First-principles data

Q: What does rVV10 give for orthorhombic Sb2Se3 (-3% (010) biaxial strain) (remark: without LO-TO splitting)?
A: The highest zone-center phonon is 202 cm-1.
Measurements on unstrained Sb2Se3 (orthorhombic Pbnm, Pnma) find a highest zone-centre phonon of 213.3 cm⁻¹ (single crystal, Raman spectroscopy).

Task: estimate the DFT (r2SCAN) result for Ga3Al2P2Sb3 (space group R3m) (on the lattice of Ga3Al2As2Sb3).
Answer: computed band gap 0.42 eV

Task: estimate the MACE-MPA-0 (machine-learned potential) result for Sc3Al3P2O6 (space group C2/m).
Answer: formation energy -2.42 eV/atom

Task: estimate the DFT (PBEsol) result for CuGaGe (space group No. 216).
Answer: resistivity at 300 K 9.7 μΩ cm

Q: What does DFT (r2SCAN) give for roquesite (CuInS2)?
A: The mean lattice thermal conductivity at 300 K is 8.907 W/(m K), the lattice thermal conductivity across the c axis at 300 K is 8.607 W/(m K), the lattice thermal conductivity along the c axis at 300 K is 9.507 W/(m K) and the mean lattice thermal conductivity at 300 K with a single isotope of each element is 8.941 W/(m K).
In the lab, CuInS2 (I-42d) shows a thermal conductivity of 0.037 W/(cm K), or 3.7 W/(m K) (chalcopyrite).

Task: estimate the DFT (PBEsol) result for LaGa3 (space group No. 59).
Answer: bulk modulus 71 GPa

Task: estimate the DFT (r2SCAN) result for A15 Nb3Ir (remark: without LO-TO splitting).
Answer: highest zone-center phonon 301 cm-1

Task: estimate the DFT (r2SCAN) result for Ga2B4As3Sb3 (space group P3m1) (+2% biaxial strain in the (0001) plane, other dimensions held) (remark: without LO-TO splitting).
Answer: highest zone-center phonon 647 cm-1

Q: What does rigid-ion Morse (force field) give for Ca2SiGeO6 (space group No. 225)?
A: The shear modulus (Hill average) is 114.9 GPa, the Young's modulus (Hill average) is 294.5 GPa, the highest zone-centre vibration of the computed cell is 999.9 cm⁻¹, the Poisson's ratio (Hill average) is 0.281, the longitudinal speed of sound in a polycrystal is 9.099 km/s and the transverse speed of sound in a polycrystal is 5.020 km/s.

Task: estimate the DFT (PBEsol) result for SrMn2Sb2 (space group P-3m1) (remark: not the ground state; without LO-TO splitting).
Answer: highest zone-center phonon 241 cm-1

Q: What does DFT (r2SCAN) give for BaSrIn4O8 (space group Pm)?
A: The formation energy is -2.17 eV/atom.

Task: estimate the DFT (r2SCAN) result for Ga4SiO8 (space group No. 12) (+4.5% (001) biaxial strain).
Answer: longest distance from Si to its first shell of neighbours 1.929 Å and strain normal to the (001) plane -2.826 %

Task: estimate the optB88-vdW result for Sn3NiN (space group No. 63).
Answer: density of states within about 0.2 eV of the Fermi level 0.386 states/eV per atom

Q: What does rVV10 give for ReVS3Se (space group No. 156)?
A: The formation energy is -0.62 eV/atom.

Task: estimate the DFT (PBEsol) result for BaSrB2S5 (space group No. 1).
Answer: mean electronic relative permittivity 4.333 and long-wavelength refractive index (mean over directions) 2.082

Q: What does hybrid DFT (HSE06) give for Ta3Cr (space group No. 123) (+2% (100) biaxial strain)?
A: The volume is 16.9 Å³/atom.

Task: estimate the evGW@r2SCAN result for GaAl2Sb3 (space group No. 119) (1.5 GPa) (remark: doubtful: the pseudopotential, basis or grid may have caused an error).
Answer: computed band gap 1.57 eV

Q: What does DFT (r2SCAN) give for BaSrGe (space group No. 216) (keeping the BaSrSi lattice) (remark: without LO-TO splitting)?
A: The highest zone-center phonon is 117 cm-1.

Q: What does DFT (PBEsol) give for VCo (space group No. 221)?
A: The lattice constant a is 2.856 Å, the density is 7.828 g/cm³ and the mean distance to the nearest neighbour is 2.474 Å.

Q: What does DFT (r2SCAN) give for Rb2LiIrI6 (space group No. 164)?
A: The electron effective mass is 0.81 m_e.

Task: estimate the DFT-LDA result for Ti2Si3C5 (space group No. 119).
Answer: volume 11.2 Å³/atom

Q: What does DFT (PBEsol) give for Na2RuCl6 (space group No. 148) (keeping the Na2RuBr6 lattice)?
A: The magnetic moment is 0.22 μB/atom.

Q: What does DFT (PBEsol) give for V2GaC (space group R3m)?
A: The elastic constant C13 is 118.1 GPa, the elastic constant C33 is 344.3 GPa, the elastic constant C44 is 147.5 GPa, the Poisson's ratio (Hill average) is 0.211, the longitudinal speed of sound in a polycrystal is 7.530 km/s and the transverse speed of sound in a polycrystal is 4.555 km/s.

Task: estimate the DFT (PBEsol) result for Mg2GaSi (space group No. 5).
Answer: volume 19.0 Å³/atom

Q: What does DFT-LDA give for KNaCdSnS4 (space group No. 82) (remark: doubtful: the cell and its end members may not have kept one structure)?
A: The energy of mixing from K2CdSnS4 and Na2CdSnS4 in the I-4 structure is -19.65 meV/atom.

Q: What does DFT (r2SCAN) give for HfRhNiSn (space group No. 216)?
A: The bulk modulus is 181 GPa.

Q: What does LDA (VWN) give for Rh3Zn (space group Pm-3m)?
A: The computed band gap is 0.00 eV.

Q: What does r2SCAN+rVV10 give for FePb3SeTe3 (space group R3m) (remark: not the ground state; doubtful: the run may have ended in a false, metastable or unconverged electronic or spin state)?
A: The density of states within about 0.2 eV of the Fermi level is 0.414 states/eV per atom and the spin polarisation near the Fermi level is -97.04 %.

Task: estimate the DFT (PBEsol) result for GaAlS3 (space group Cc) (+1.5% uniaxial strain along [001]) (remark: without LO-TO splitting).
Answer: highest zone-center phonon 491 cm-1

Q: What does HSE06+BSE give for AuSbO4 (space group No. 15)?
A: The binding energy of the lowest direct exciton is 1.886 eV and the energy of the lowest bright exciton is 3.096 eV.

Task: estimate the DFT-LDA result for TiSi4TaC6 (space group No. 156) (+2.4% (10-10) biaxial strain).
Answer: computed band gap 0.00 eV

Task: estimate the MS2 result for Sr2TeF2 (space group No. 139).
Answer: computed band gap 2.67 eV